* orthorhombic Pd3Nb2S8 (Pbam): DFT-PBE calculated min. direct gap 0.873 eV
* orthorhombic CuGaSeTe (I212121): LDA+U calculated min. direct gap 0.401 eV [lab value: CuGaSeTe (I-42d): band gap 1.5 eV (film, optical transmittance and reflectance)]
* rutile magnesium fluoride (P42/mnm): HSE06@PBE calculated min. direct gap 9.459 eV [lab value: band gap 12.2 eV]
* zinc-blende SiGe, (001) biaxial strain, ε = -0.75%: DFT-PBE calculated min. direct gap 1.371 eV
* monoclinic ScInGa2O6 (Cm), (001) biaxial strain, ε = +1%: DFT-PBEsol calculated min. direct gap 2.200 eV
* alpha-BeCl2 (Ibam), +2% biaxial strain in the (100) plane, other dimensions held: GLLB-SC calculated min. direct gap 10.73 eV
* trigonal Mo4SSe7 (P3m1): PBE+D3(BJ) calculated min. direct gap 0.991 eV
* trigonal MgHgZnS3 (P3m1): PBE0@PBE calculated min. direct gap 2.636 eV
* rhombohedral PbSnI6 (R3), -2.4% uniaxial strain parallel to [11-20]: rev-vdW-DF2 calculated min. direct gap 0.603 eV
* monoclinic GeZrO4 (P21/m), +1% uniaxial strain parallel to [010]: TPSS calculated min. direct gap 4.063 eV
* zinc-blende GaAs (F-43m), -2.4% biaxial strain in the (001) plane, other dimensions held: HSE06@PBE calculated min. direct gap 1.233 eV [lab value: unstrained GaAs (zincblende, F-43m): band gap 1.4 eV]
* rhombohedral ScInN2 (R-3m), -0.75% uniaxial strain parallel to [0001]: GW (G0W0@PBE) calculated min. direct gap 3.039 eV